{"formula": "In4PAs2Sb", "sg": "Cm", "xc": "PET-MAD-S 1.6+D3(BJ) (machine-learned potential)", "minimum optical phonon frequency ω_min at the Γ point (imaginary modes negative) [cm⁻¹]": 39.98}
{"formula": "antiperovskite Li3OBr", "sg": "Pm-3m", "xc": "LDA", "minimum optical phonon frequency ω_min at the Γ point (imaginary modes negative) [cm⁻¹]": 171.1}
{"formula": "ε-TiH2", "sg": "I4/mmm", "case": "+1.6% biaxial strain in the (001) plane", "xc": "PBEsol", "minimum optical phonon frequency ω_min at the Γ point (imaginary modes negative) [cm⁻¹]": 1117}
{"formula": "NaMgGaO3 (sodium magnesium gallium oxide)", "sg": "C2/c", "xc": "MACE-MPA-0 (machine-learned potential)", "minimum optical phonon frequency ω_min at the Γ point (imaginary modes negative) [cm⁻¹]": -102.0}
{"formula": "cubic diamond (C)", "case": "biaxially strained by -0.5% in the (001) plane", "xc": "PBE", "minimum optical phonon frequency ω_min at the Γ point (imaginary modes negative) [cm⁻¹]": 1300, "orientationally averaged electronic relative permittivity ε_r,∞": 5.843, "n_∞ (orientational average)": 2.417, "n_e − n_o": 0.015, "observed": "unstrained C (diamond cubic, Fd-3m): refractive index 2.382 (single crystal, at 1650 nm, spectroscopic ellipsometry); unstrained C (diamond, Fd-3m): electronic permittivity 5.7 (square of refractive index); unstrained C (graphite, P63/mmc): size of the birefringence 0.5 (single crystal)"}
{"formula": "Y4AlN5 (yttrium aluminum nitride)", "sg": "R-3m", "xc": "SevenNet-l3i5 (machine-learned potential)", "minimum optical phonon frequency ω_min at the Γ point (imaginary modes negative) [cm⁻¹]": 80.25}
{"formula": "Ge3SiC2", "sg": "P3m1", "xc": "PBEsol", "minimum optical phonon frequency ω_min at the Γ point (imaginary modes negative) [cm⁻¹]": -278.6}
{"formula": "Sb2Te3", "sg": "R-3m", "case": "+1.5% biaxial strain in the (0001) plane", "xc": "r²SCAN+rVV10", "minimum optical phonon frequency ω_min at the Γ point (imaginary modes negative) [cm⁻¹]": 47.36}
{"formula": "Co-Ag-Zn compound CoAgZn2", "sg": "P4/mmm", "case": "biaxially strained by -1% in the (001) plane", "xc": "PW91", "minimum optical phonon frequency ω_min at the Γ point (imaginary modes negative) [cm⁻¹]": 85.19}
{"formula": "Co-Ni-Cu compound CoNi2Cu4", "sg": "Imm2", "xc": "MACE-MPA-0 (machine-learned potential)", "minimum optical phonon frequency ω_min at the Γ point (imaginary modes negative) [cm⁻¹]": 70.71}
{"formula": "zircon-type YPO4", "xc": "PET-MAD-S 1.6 (machine-learned potential)", "minimum optical phonon frequency ω_min at the Γ point (imaginary modes negative) [cm⁻¹]": 108.1}
{"formula": "KNO3", "sg": "R3m", "case": "+3% uniaxial strain along [1-100], other dimensions held", "xc": "PBE", "minimum optical phonon frequency ω_min at the Γ point (imaginary modes negative) [cm⁻¹]": 55.11, "orientationally averaged electronic relative permittivity ε_r,∞": 2.102, "n_∞ (orientational average)": 1.450, "observed": "unstrained KNO3 (Pnma): refractive index 1.335 (at 589 nm, lower of two listed indices)"}
{"formula": "Li-Ru-Zn compound LiRuZn2", "sg": "Fm-3m", "xc": "PBE", "minimum optical phonon frequency ω_min at the Γ point (imaginary modes negative) [cm⁻¹]": 172.0}
{"formula": "V-Ni compound VNi2", "sg": "I4/mmm", "xc": "PET-OMat-S (machine-learned potential)", "minimum optical phonon frequency ω_min at the Γ point (imaginary modes negative) [cm⁻¹]": 204.9}
{"formula": "RbCs3BrICl2", "sg": "P4/mmm", "xc": "LDA", "minimum optical phonon frequency ω_min at the Γ point (imaginary modes negative) [cm⁻¹]": 18.00}
{"formula": "CSi3O8", "sg": "P3m1", "xc": "PBEsol", "minimum optical phonon frequency ω_min at the Γ point (imaginary modes negative) [cm⁻¹]": -205.9}
{"formula": "Cs5RbI6 (cesium rubidium iodide)", "sg": "P2/m", "xc": "WC", "minimum optical phonon frequency ω_min at the Γ point (imaginary modes negative) [cm⁻¹]": 32.08}
{"formula": "CrNi2B3", "sg": "Amm2", "xc": "MACE-MPA-0 (machine-learned potential)", "minimum optical phonon frequency ω_min at the Γ point (imaginary modes negative) [cm⁻¹]": 125.9}
{"formula": "MgZn2Te3", "sg": "Imm2", "xc": "PBEsol", "minimum optical phonon frequency ω_min at the Γ point (imaginary modes negative) [cm⁻¹]": 48.73, "orientationally averaged electronic relative permittivity ε_r,∞": 7.719, "n_∞ (orientational average)": 2.778}
{"formula": "wurtzite AlP", "case": "biaxially strained by +2% in the (0001) plane", "xc": "r²SCAN", "minimum optical phonon frequency ω_min at the Γ point (imaginary modes negative) [cm⁻¹]": 116.3}
{"formula": "Fe-Co-Pd compound Fe4Co3Pd", "sg": "Im-3m", "xc": "PBEsol", "minimum optical phonon frequency ω_min at the Γ point (imaginary modes negative) [cm⁻¹]": -75.19}
{"formula": "L21 NbFe2Al", "case": "biaxially strained by +1.5% in the (001) plane", "xc": "PET-OMat-S (machine-learned potential)", "minimum optical phonon frequency ω_min at the Γ point (imaginary modes negative) [cm⁻¹]": 214.1}
{"formula": "cubic ReO3", "case": "uniaxial strain ε = -1% along [001]", "xc": "PBEsol", "minimum optical phonon frequency ω_min at the Γ point (imaginary modes negative) [cm⁻¹]": 361.0}
{"formula": "Pb3SnNb2O9 (lead tin niobium oxide)", "sg": "P4/mmm", "xc": "MACE-MPA-0 (machine-learned potential)", "minimum optical phonon frequency ω_min at the Γ point (imaginary modes negative) [cm⁻¹]": -66.14}
{"formula": "L12 ScGa3", "sg": "Pm-3m", "xc": "PBEsol", "minimum optical phonon frequency ω_min at the Γ point (imaginary modes negative) [cm⁻¹]": 146.4}
{"formula": "ZrSnS4 (zirconium tin sulfide)", "case": "freestanding sheet, +2% in-plane uniaxial strain perpendicular to the shortest lattice vector", "xc": "MACE-MPA-0 (machine-learned potential)", "minimum optical phonon frequency ω_min at the Γ point (imaginary modes negative) [cm⁻¹]": 47.37}
{"formula": "Ga5AlP6 (gallium aluminum phosphide)", "sg": "P3m1", "case": "(0001) plane strained biaxially by +1%, remaining dimensions unchanged", "xc": "PBE", "minimum optical phonon frequency ω_min at the Γ point (imaginary modes negative) [cm⁻¹]": 49.24}
{"formula": "AgAlSSe", "sg": "R3m", "case": "+1.5% biaxial strain in the (0001) plane", "xc": "revPBE+D3(BJ)", "minimum optical phonon frequency ω_min at the Γ point (imaginary modes negative) [cm⁻¹]": 35.29}
{"formula": "TiV3O8", "sg": "C2/m", "xc": "PBEsol", "minimum optical phonon frequency ω_min at the Γ point (imaginary modes negative) [cm⁻¹]": -244.1}
{"formula": "β-NiAl", "case": "biaxially strained by +0.8% in the (110) plane", "xc": "PET-MAD-S 1.6 (machine-learned potential)", "minimum optical phonon frequency ω_min at the Γ point (imaginary modes negative) [cm⁻¹]": 288.2}
{"formula": "A15 V3Au", "xc": "PET-OMat-S (machine-learned potential)", "minimum optical phonon frequency ω_min at the Γ point (imaginary modes negative) [cm⁻¹]": 75.87}
{"formula": "YAlO3 (yttrium aluminum oxide)", "sg": "R-3c", "case": "uniaxial strain ε = -2.4% along [0001]", "xc": "PET-OMat-S (machine-learned potential)", "minimum optical phonon frequency ω_min at the Γ point (imaginary modes negative) [cm⁻¹]": 74.36}